DFT results

Calculations on Cd3Cs2S8Zr2 [P-1] with DFT-PBEsol yield a lowest optical phonon at the zone centre (negative if imaginary) of 18.78 cm⁻¹, a mean electronic relative permittivity of 5.173 and a long-wavelength refractive index (mean over directions) of 2.274. Calculations on bromellite (BeO) with PET-OMAD-S (machine-learned potential) yield a shear modulus (Hill average) of 143.3 GPa, a Young's modulus (Hill average) of 350.1 GPa, an elastic constant C11 of 413.6 GPa, an elastic constant C12 of 125.4 GPa, an elastic constant C13 of 82.53 GPa and an elastic constant C33 of 476.7 GPa. As measured, it has a shear modulus of 167 GPa (wurtzite), a Young's modulus of 352 GPa, a C11 of 470 GPa (bromellite), a C12 of 126.5 GPa (bromellite, single crystal), a C13 of 88.48 GPa (wurtzite, single crystal, 298 K, adiabatic) and a C33 of 491.6 GPa (single crystal, 300 K). With r2SCAN+SOC, we obtain for Nb2TaW5 [I4/mmm] a density of states within about 0.2 eV of the Fermi level of 0.444 states/eV per atom. Calculations on Ge2Mg3PtZn3 [P-62m] with DFT (LDA) yield a density of states within about 0.2 eV of the Fermi level of 0.277 states/eV per atom. With DFT-HSE06, we obtain for Ga2GeRh2 [P-3m1] (same cell size and shape as Co2Ga2Ge) a calculated band gap of 0.00 eV. With r2SCAN+D3(BJ), we obtain for BiCaF8Sb [Cm] a hole mass (harmonic mean over directions) of 2.129 m_e. With DFT-r2SCAN, we obtain for Bi3GaHf2 [P-4m2] (-3% equibiaxial strain in (001)) (remark: without LO-TO splitting) a highest zone-center phonon frequency of 196 cm-1. Calculations on AlC3Ge2NSn [Pm] with DFT-HSE06 yield a calculated band gap of 2.15 eV.